DFT results

TaNbAsP in Pmm2, uniaxially strained by -1.6% along [010] | DFT (r2SCAN) (remark: doubtful) | density of states within about 0.2 eV of the Fermi level: 0.128 states/eV per atom
beta-erbium dihydride | WC (remark: doubtful: the run may have ended in a false, metastable or unconverged electronic or spin state) | density of states within about 0.2 eV of the Fermi level: 5.273 states/eV per atom | mean Fermi velocity: 0.351 10⁵ m/s | spin polarisation near the Fermi level: -95.61 % | largest spin moment on one atom: 2.494 μB; vs experiment: ordered moment = 2.75 μB (powder, for Er, 166Er Mössbauer hyperfine field)
epsilon-TiH2 in I4/mmm | DFT (r2SCAN) | density of states within about 0.2 eV of the Fermi level: 0.317 states/eV per atom
ordered Nb0.5Ta0.5Al3 in Cmmm | DFT (r2SCAN) | density of states within about 0.2 eV of the Fermi level: 0.132 states/eV per atom | shear modulus (Hill average): 116.3 GPa | Young's modulus (Hill average): 273.5 GPa | Poisson's ratio (Hill average): 0.176 | longitudinal speed of sound in a polycrystal: 7.157 km/s | transverse speed of sound in a polycrystal: 4.488 km/s
HfTaNb2N4 in C2/m, uniaxially strained by -2% along [100] | DFT (PBE) | density of states within about 0.2 eV of the Fermi level: 0.327 states/eV per atom | energy relative to the unstrained cell: 4.115 meV/atom | uniaxial stress, positive in tension: -5.749 GPa
Ni3Sn2Sb2 in Cm, -2.4% biaxial strain in the (001) plane, other dimensions held | DFT (PBEsol) | density of states within about 0.2 eV of the Fermi level: 0.382 states/eV per atom | energy relative to the unstrained cell: 18.22 meV/atom | mean in-plane stress, positive in tension: -7.181 GPa
RbCeOSe in Pmm2 | DFT (PBEsol) | density of states within about 0.2 eV of the Fermi level: 1.496 states/eV per atom | mean Fermi velocity: 0.415 10⁵ m/s | spin polarisation near the Fermi level: 97.98 % | largest spin moment on one atom: 0.761 μB
YZn5 in P6/mmm, in the YNi5 lattice | DFT (PBEsol) | density of states within about 0.2 eV of the Fermi level: 0.290 states/eV per atom
AuGa3 in Pm-3n, at 2.5 GPa | r²SCAN+SOC (remark: doubtful) | density of states within about 0.2 eV of the Fermi level: 0.378 states/eV per atom
Y2PN in P4/mmm | DFT (PBE) | density of states within about 0.2 eV of the Fermi level: 0.069 states/eV per atom
In2GaAlSe6 in R3, uniaxially strained by +2.25% along [0001] | DFT (PBE) (remark: doubtful) | density of states within about 0.2 eV of the Fermi level: 0.015 states/eV per atom
Ta2W3Re in Cmm2 | optB88-vdW | density of states within about 0.2 eV of the Fermi level: 0.541 states/eV per atom